According to SevenNet-l3i5+D3(BJ) (machine-learned potential), rhombohedral Bi1 Ga1 S6 Sb2 (No. 160) has an atomic volume of 22.3 Å3/atom. According to r2SCAN+D3(BJ), triclinic N1 O2 (No. 2) (P = 2 GPa) has an atomic volume of 11.4 Å3/atom. When N1 O2 (P21/c) at ambient pressure is measured, the volume is 13.54 Å³/atom (228 K, diffraction). At the r2SCAN+D4 level, orthorhombic As1 N3 Zn2 (No. 36) shows an atomic volume of 11.4 Å3/atom. According to r2SCAN, monoclinic As3 B2 In2 P1 (No. 8) has an atomic volume of 19.7 Å3/atom. According to r2SCAN, tetragonal Pt1 Ru1 (No. 129) has an atomic volume of 14.4 Å3/atom. According to PBEsol, Pb2Zn2S3Te (R3m) has an atomic volume of 26.7 Å3/atom. At the PET-OMAD-S (machine-learned potential) level, tetragonal Ag1 Cd1 Ti1 Zn1 (No. 99) shows an atomic volume of 16.5 Å3/atom. At the r2SCAN level, tetragonal Cu1 Rb1 Se1 (No. 139) shows an atomic volume of 36.6 Å3/atom. At the PBEsol level, orthorhombic Nb1 Ru7 (No. 35) shows an atomic volume of 13.8 Å3/atom. According to PBEsol, LuBiO2S (P3m1) has an atomic volume of 16.6 Å3/atom. At the optB88-vdW level, rhombohedral Al1 As1 B3 N3 (No. 160) shows an atomic volume of 9.2 Å3/atom. According to rev-vdW-DF2, gamma-InSe (P = 4.5 GPa) has an atomic volume of 26.5 Å3/atom. According to PET-MAD-S 1.6 (machine-learned potential), tetragonal ordered Cd$_{0.6}$Zn$_{0.4}$Te (No. 119) has an atomic volume of 32.4 Å3/atom. At the PBEsol+D3 level, tetragonal Al1 Ga1 Se4 Sr1 (No. 125) shows an atomic volume of 25.5 Å3/atom. At the r2SCAN level, orthorhombic As1 Ni1 Te1 (No. 31) shows an atomic volume of 19.4 Å3/atom. At the PBEsol level, tetragonal ordered Sr$_{0.8}$Ba$_{0.2}$O (No. 139) shows an atomic volume of 17.7 Å3/atom. According to LDA, monoclinic Ge1 In2 Mg1 N4 (No. 6) has an atomic volume of 13.6 Å3/atom. At the SCAN level, hexagonal P1 Rb1 Zn1 (No. 194) shows an atomic volume of 25.9 Å3/atom. At the r2SCAN-L level, Ti4AlO2S (P-6m2) shows an atomic volume of 12.5 Å3/atom. At the PET-MAD-S 1.6 (machine-learned potential) level, Y4NS3 (I4/mmm) shows an atomic volume of 19.7 Å3/atom. At the PBEsol level, hexagonal Ga1 Ti1 Zn1 (No. 187) shows an atomic volume of 14.8 Å3/atom. According to SevenNet-0 (machine-learned potential), rhombohedral Hg1 S2 Se2 Zn3 (No. 160) has an atomic volume of 23.5 Å3/atom. According to LDA, scheelite-type BaWO$_4$ (No. 88) has an atomic volume of 15.8 Å3/atom. According to HSE06, orthorhombic Mo1 Si4 Ti1 (No. 22) has an atomic volume of 13.5 Å3/atom.